{"formula": "silver thioarsenite", "sg": "R3c, #161", "xc": "DFT (r2SCAN)", "volume per atom [Å³/atom]": 21.7, "measured": "volume = 20.98 Å³/atom (diffraction)"}
{"formula": "MnRu4Pb3", "sg": "I4/mmm", "case": "+1.6% biaxial strain in the (001) plane", "xc": "DFT (PBEsol)", "volume per atom [Å³/atom]": 16.8}
{"formula": "chromium cobalt sulfide (CrCo3S4)", "sg": "P-43m, #215", "case": "biaxial ε∥ = +1%, (001) plane", "xc": "DFT (r2SCAN)", "volume per atom [Å³/atom]": 16.6}
{"formula": "hafnium niobium chromium nitride (HfNbCrN3)", "sg": "C2/c, #15", "xc": "DFT (r2SCAN)", "volume per atom [Å³/atom]": 10.6}